C16H12 (P21/c): theory against experiment

Volume
- calculated, r2SCAN+rVV10: 9.32 Å³/atom
- measured: 10.05 Å³/atom (293 K, diffraction)